Calculated properties

formula; symmetry; case; functional; remark; result; experiment
LuIn2Al; P4/mmm; lattice fixed to that of LuIn2Ga; PW91; -; "polycrystalline shear modulus in the Voigt-Reuss-Hill approximation 28.47 GPa; isotropic Young's modulus in the Voigt–Reuss–Hill (VRH) scheme 73.39 GPa; elastic constant C11 99.59 GPa; elastic constant C12 38.56 GPa; elastic constant C13 39.19 GPa; elastic constant C33 89.74 GPa"; -
Bh-ordered CoPt; -; -; MACE-MPA-0 (machine-learned potential); -; "polycrystalline shear modulus in the Voigt-Reuss-Hill approximation 93.84 GPa; isotropic Young's modulus in the Voigt–Reuss–Hill (VRH) scheme 248.0 GPa; elastic constant C11 390.5 GPa; elastic constant C12 191.2 GPa; elastic constant C13 142.4 GPa; elastic constant C33 357.2 GPa"; CoPt (phase not stated): Young's modulus 196.13 GPa (tempered after quenching, partly ordered)
LuYCo4; F-43m; -; PET-OMat-S (machine-learned potential); -; "polycrystalline shear modulus in the Voigt-Reuss-Hill approximation 28.62 GPa; isotropic Young's modulus in the Voigt–Reuss–Hill (VRH) scheme 78.45 GPa; elastic constant C11 133.3 GPa; elastic constant C12 84.54 GPa; elastic constant C44 31.88 GPa"; -
Ba4Al2TaNbO12; I4/mmm; -; GGA-PBE; -; "polycrystalline shear modulus in the Voigt-Reuss-Hill approximation 102.3 GPa; isotropic Young's modulus in the Voigt–Reuss–Hill (VRH) scheme 251.2 GPa; elastic constant C11 320.1 GPa; elastic constant C12 77.57 GPa; elastic constant C13 99.09 GPa; elastic constant C33 210.6 GPa"; -
ZrSiC2; P3m1; -; PET-MAD-S 1.6 (machine-learned potential); -; "polycrystalline shear modulus in the Voigt-Reuss-Hill approximation 82.29 GPa; isotropic Young's modulus in the Voigt–Reuss–Hill (VRH) scheme 211.7 GPa; elastic constant C11 298.1 GPa; elastic constant C12 87.20 GPa; elastic constant C13 89.29 GPa; elastic constant C33 361.2 GPa"; -
AsB3O6; C2; -; SevenNet-l3i5 (machine-learned potential); -; "polycrystalline shear modulus in the Voigt-Reuss-Hill approximation 31.96 GPa; isotropic Young's modulus in the Voigt–Reuss–Hill (VRH) scheme 79.61 GPa; Poisson's ratio (Voigt–Reuss–Hill average) 0.245; speed of sound (longitudinal, polycrystalline) 5.641 km/s; shear sound speed (polycrystalline) 3.276 km/s; θD from elastic constants 481.8 K"; -
rocksalt InSe; Fm-3m; -; PET-MAD-S 1.6 (machine-learned potential); -; "polycrystalline shear modulus in the Voigt-Reuss-Hill approximation 21.88 GPa; isotropic Young's modulus in the Voigt–Reuss–Hill (VRH) scheme 57.57 GPa; elastic constant C11 86.74 GPa; elastic constant C12 34.55 GPa; elastic constant C44 19.45 GPa"; -
Pb2SnTiO6; P4mm; -; MACE-MPA-0 (machine-learned potential); -; "polycrystalline shear modulus in the Voigt-Reuss-Hill approximation 31.40 GPa; isotropic Young's modulus in the Voigt–Reuss–Hill (VRH) scheme 82.77 GPa; elastic constant C11 166.4 GPa; elastic constant C12 84.49 GPa; elastic constant C13 50.44 GPa; elastic constant C33 69.68 GPa"; -
C; Fd-3m; -; CHGNet 0.3.0 (machine-learned potential); -; "polycrystalline shear modulus in the Voigt-Reuss-Hill approximation 245.7 GPa; isotropic Young's modulus in the Voigt–Reuss–Hill (VRH) scheme 586.2 GPa; elastic constant C11 554.9 GPa; elastic constant C12 199.8 GPa; elastic constant C44 305.4 GPa; Poisson's ratio (Voigt–Reuss–Hill average) 0.193"; shear modulus 535 GPa (diamond), Young's modulus 1000 GPa (diamond, type IIa), C11 1079 GPa (cubic, single crystal), C12 125 GPa (diamond, 300 K), C44 575.2 GPa (diamond, single crystal, GHz-ultrasonic interferometry), Poisson's ratio 0.068 (diamond, treated as isotropic solid)
Mn6AlSn; P-6m2; -; PET-OMat-S (machine-learned potential); not the ground state; "polycrystalline shear modulus in the Voigt-Reuss-Hill approximation 55.64 GPa; isotropic Young's modulus in the Voigt–Reuss–Hill (VRH) scheme 139.0 GPa; elastic constant C11 167.1 GPa; elastic constant C12 61.34 GPa; elastic constant C13 45.98 GPa; elastic constant C33 190.2 GPa"; -
InGa3P3As; P3m1; -; GGA-PBEsol; -; "polycrystalline shear modulus in the Voigt-Reuss-Hill approximation 43.00 GPa; isotropic Young's modulus in the Voigt–Reuss–Hill (VRH) scheme 108.2 GPa; elastic constant C11 135.7 GPa; elastic constant C12 48.42 GPa; elastic constant C13 34.72 GPa"; -
LaSbO4; Cmc2_1; -; SevenNet-l3i5 (machine-learned potential); -; "polycrystalline shear modulus in the Voigt-Reuss-Hill approximation 61.13 GPa; isotropic Young's modulus in the Voigt–Reuss–Hill (VRH) scheme 157.8 GPa; Poisson's ratio (Voigt–Reuss–Hill average) 0.291; speed of sound (longitudinal, polycrystalline) 5.692 km/s; shear sound speed (polycrystalline) 3.091 km/s; θD from elastic constants 425.6 K"; -
Pt6BiSb; I4mm; -; PET-OMAD-S (machine-learned potential); -; "polycrystalline shear modulus in the Voigt-Reuss-Hill approximation 42.62 GPa; isotropic Young's modulus in the Voigt–Reuss–Hill (VRH) scheme 117.9 GPa; elastic constant C11 231.7 GPa; elastic constant C12 177.5 GPa; elastic constant C13 131.6 GPa; elastic constant C33 192.3 GPa"; -
Y2STe2; P-6m2; -; MACE-MPA-0 (machine-learned potential); -; "polycrystalline shear modulus in the Voigt-Reuss-Hill approximation 15.84 GPa; isotropic Young's modulus in the Voigt–Reuss–Hill (VRH) scheme 42.48 GPa; elastic constant C11 72.39 GPa; elastic constant C12 47.40 GPa; elastic constant C13 10.18 GPa; elastic constant C33 120.8 GPa"; -
antiperovskite Sr3SnO; Pm-3m; -; GGA-PBEsol; -; "polycrystalline shear modulus in the Voigt-Reuss-Hill approximation 39.24 GPa; isotropic Young's modulus in the Voigt–Reuss–Hill (VRH) scheme 92.82 GPa; elastic constant C11 97.64 GPa; elastic constant C12 24.31 GPa; elastic constant C44 41.06 GPa"; -
GaScO3; R3; -; MACE-MPA-0 (machine-learned potential); -; "polycrystalline shear modulus in the Voigt-Reuss-Hill approximation 72.06 GPa; isotropic Young's modulus in the Voigt–Reuss–Hill (VRH) scheme 184.8 GPa; elastic constant C11 296.3 GPa; elastic constant C12 113.2 GPa; elastic constant C13 66.04 GPa; elastic constant C33 216.0 GPa"; -
Co2FeAl; Cmcm; -; PET-OMat-S (machine-learned potential); -; "polycrystalline shear modulus in the Voigt-Reuss-Hill approximation 99.13 GPa; isotropic Young's modulus in the Voigt–Reuss–Hill (VRH) scheme 251.8 GPa; highest Gamma-point phonon wavenumber of the calculated cell 377.3 cm-1; ΔE relative to the Cmmm ordered structure (50% unlike pairs) -12.30 meV/atom"; -
Al3PAs2; I-4m2; lattice fixed to that of Ga3PAs2; GFN1-xTB (tight binding); -; "polycrystalline shear modulus in the Voigt-Reuss-Hill approximation 27.66 GPa; isotropic Young's modulus in the Voigt–Reuss–Hill (VRH) scheme 67.89 GPa; elastic constant C11 83.19 GPa; elastic constant C12 13.46 GPa; elastic constant C13 28.12 GPa; elastic constant C33 67.50 GPa"; -
C5Si; P-3m1; -; GFN1-xTB (tight binding); -; "polycrystalline shear modulus in the Voigt-Reuss-Hill approximation 274.7 GPa; isotropic Young's modulus in the Voigt–Reuss–Hill (VRH) scheme 657.5 GPa; elastic constant C11 732.5 GPa; elastic constant C12 129.0 GPa; elastic constant C13 163.6 GPa; elastic constant C33 894.4 GPa"; -
VAl3O6; R3; -; PET-OMat-S+D3(BJ) (machine-learned potential); -; "polycrystalline shear modulus in the Voigt-Reuss-Hill approximation 119.7 GPa; isotropic Young's modulus in the Voigt–Reuss–Hill (VRH) scheme 305.3 GPa; elastic constant C11 412.4 GPa; elastic constant C12 170.7 GPa; elastic constant C13 126.8 GPa; elastic constant C33 375.0 GPa"; -
Ga2Al2GeO8; C2/m; -; MACE-MPA-0+D3(BJ) (machine-learned potential); -; "polycrystalline shear modulus in the Voigt-Reuss-Hill approximation 87.10 GPa; isotropic Young's modulus in the Voigt–Reuss–Hill (VRH) scheme 220.0 GPa"; -
GeZrO4; Pc; -; GGA-PBEsol; -; "polycrystalline shear modulus in the Voigt-Reuss-Hill approximation 86.82 GPa; isotropic Young's modulus in the Voigt–Reuss–Hill (VRH) scheme 228.4 GPa; Poisson's ratio (Voigt–Reuss–Hill average) 0.315; speed of sound (longitudinal, polycrystalline) 7.336 km/s; shear sound speed (polycrystalline) 3.809 km/s"; -
Mn2IrCu; Pmmm; -; PET-OMat-S (machine-learned potential); -; "polycrystalline shear modulus in the Voigt-Reuss-Hill approximation 91.34 GPa; isotropic Young's modulus in the Voigt–Reuss–Hill (VRH) scheme 233.1 GPa"; -
CsGeI3; R3m; -; r²SCAN; -; "polycrystalline shear modulus in the Voigt-Reuss-Hill approximation 6.49 GPa; isotropic Young's modulus in the Voigt–Reuss–Hill (VRH) scheme 15.90 GPa; elastic constant C11 21.87 GPa; elastic constant C12 6.24 GPa; elastic constant C13 4.81 GPa"; -
beta-GaS; -; -; PBE+D3(BJ); -; "polycrystalline shear modulus in the Voigt-Reuss-Hill approximation 21.39 GPa; isotropic Young's modulus in the Voigt–Reuss–Hill (VRH) scheme 53.35 GPa; elastic constant C11 109.9 GPa; elastic constant C12 29.66 GPa; elastic constant C13 10.73 GPa"; C11 157 GPa (β, single crystal, Brillouin scattering), C12 33.4 GPa (Brillouin scattering by Polian et al.), C13 15 GPa (β, single crystal, Brillouin scattering)
PbGeSi14; P-42m; -; GFN1-xTB (tight binding); -; "polycrystalline shear modulus in the Voigt-Reuss-Hill approximation 38.73 GPa; isotropic Young's modulus in the Voigt–Reuss–Hill (VRH) scheme 99.45 GPa; elastic constant C11 114.7 GPa; elastic constant C12 57.33 GPa; elastic constant C13 57.58 GPa; elastic constant C33 115.9 GPa"; -
HfZrAl3C4; P-6m2; -; PET-OMat-S (machine-learned potential); -; "polycrystalline shear modulus in the Voigt-Reuss-Hill approximation 145.5 GPa; isotropic Young's modulus in the Voigt–Reuss–Hill (VRH) scheme 347.1 GPa; elastic constant C11 390.2 GPa; elastic constant C12 116.4 GPa; elastic constant C13 87.96 GPa; elastic constant C33 339.3 GPa"; -
wurtzite SiGe; P6_3mc; -; LDA; -; "polycrystalline shear modulus in the Voigt-Reuss-Hill approximation 58.21 GPa; isotropic Young's modulus in the Voigt–Reuss–Hill (VRH) scheme 142.4 GPa; total-energy difference E − E_R-3m 18.00 meV/atom"; -
B2PAs; P-4m2; -; SevenNet-0 (machine-learned potential); -; "polycrystalline shear modulus in the Voigt-Reuss-Hill approximation 59.55 GPa; isotropic Young's modulus in the Voigt–Reuss–Hill (VRH) scheme 157.1 GPa; elastic constant C11 243.8 GPa; elastic constant C12 75.00 GPa; elastic constant C13 119.2 GPa; elastic constant C33 191.8 GPa"; -
In2AlP3; I-4m2; -; PET-MAD-S 1.6 (machine-learned potential); -; "polycrystalline shear modulus in the Voigt-Reuss-Hill approximation 35.79 GPa; isotropic Young's modulus in the Voigt–Reuss–Hill (VRH) scheme 91.60 GPa; elastic constant C11 123.8 GPa; elastic constant C12 30.34 GPa; elastic constant C13 53.64 GPa; elastic constant C33 100.2 GPa"; -
La2ScAlO6; R-3; -; SevenNet-0 (machine-learned potential); -; "polycrystalline shear modulus in the Voigt-Reuss-Hill approximation 45.85 GPa; isotropic Young's modulus in the Voigt–Reuss–Hill (VRH) scheme 125.4 GPa; elastic constant C11 261.6 GPa; elastic constant C12 137.7 GPa; elastic constant C13 92.95 GPa; elastic constant C33 258.3 GPa"; -
zincblende ZnS; -; -; PET-OMAD-S+D3(BJ) (machine-learned potential); -; "polycrystalline shear modulus in the Voigt-Reuss-Hill approximation 33.04 GPa; isotropic Young's modulus in the Voigt–Reuss–Hill (VRH) scheme 87.31 GPa; elastic constant C11 107.3 GPa; elastic constant C12 68.49 GPa; elastic constant C44 47.20 GPa"; shear modulus 33 GPa (cubic, polycrystal, 293 K, isotropic average from single-crystal data), Young's modulus 74 GPa (polycrystal, standard CVD), C11 98.1 GPa (zinc blende), C12 64.6 GPa (cubic), C44 45.1 GPa (cubic, single crystal, 298 K, adiabatic)